formula	symmetry	method	remark	result	experiment
CaF2	Fm-3m	OFR2	-	cell length a 5.405 angstrom	a = 5.463 Å (fluorite type)
Heusler Co2TiGa	-	r2SCAN+D4	-	cell length a 5.800 angstrom	a = 5.85 Å (Heusler)
KPb2Cl5	P21/c	r2SCAN+rVV10	it relaxed far from the starting structure	C33 42.1 GPa; C44 13.7 GPa; C66 17.8 GPa	-
MnI2	P-3m1	revTPSS	it relaxed far from the starting structure	cell length a 4.116 angstrom; lattice parameter c 8.662 angstrom	a = 4.16, c = 6.82 Å (CdI2 type)
EuTiO3	Pm-3m	LAK	-	B_0 193 GPa	bulk modulus = 180.9 GPa (cubic perovskite, powder, 300 K, high-pressure x-ray diffraction)
InAs	-	PBE+D3	-	C33 75.5 GPa; C44 34.6 GPa; C66 34.6 GPa	C44 = 39.6 GPa (single crystal, 298 K, adiabatic)
geikielite (MgTiO3)	R-3	r2SCANh	-	average volume per atom 10.2 Å³ per atom	volume = 10.25 Å³/atom (diffraction)
orthorhombic Cr7C3	-	MS2	in its own antiferromagnetic order	magnetic moment per atom 0.00 Bohr magnetons per atom	-
szomolnokite (FeSO4·H2O)	C2/c	PBE+D3	D3 may have made this false	C33 69.0 GPa; C44 24.7 GPa; C66 27.6 GPa	-
defect chalcopyrite CdGa2S4	-	RPBE	-	calculated band gap 2.04 eV	band gap = 3.44 eV (298 K, direct; nature of gap disputed, absorption)
BaMgF4	Cmc21	HSE06+D3	-	average volume per atom 14.3 Å³ per atom	volume = 14.47 Å³/atom (150 K, diffraction)
RuSe2	Pa-3	PBE0	-	cell length a 5.935 angstrom	a = 5.92 Å (C2 (pyrite type))
rutile ZnF2	P42/mnm	r2SCAN+D3	-	B_0 119 GPa	bulk modulus = 109.57 GPa (rutile, 298 K, isothermal, Hill average of single-crystal constants, ultrasonic pulse)
C15 ScNi2	-	r2SCAN+rVV10	-	spin magnetic moment of Sc 0.00 μB; spin magnetic moment of Ni 0.00 μB	-
K2PdSe10	Pbam	r2SCAN+D3	-	cell length a 8.327 angstrom; lattice parameter b 16.494 angstrom; lattice parameter c 10.990 angstrom	-
FeBr2	P-3m1	PBE0	-	E_form -1.03 eV per atom	formation enthalpy = -60.02 kcal/mol (298 K)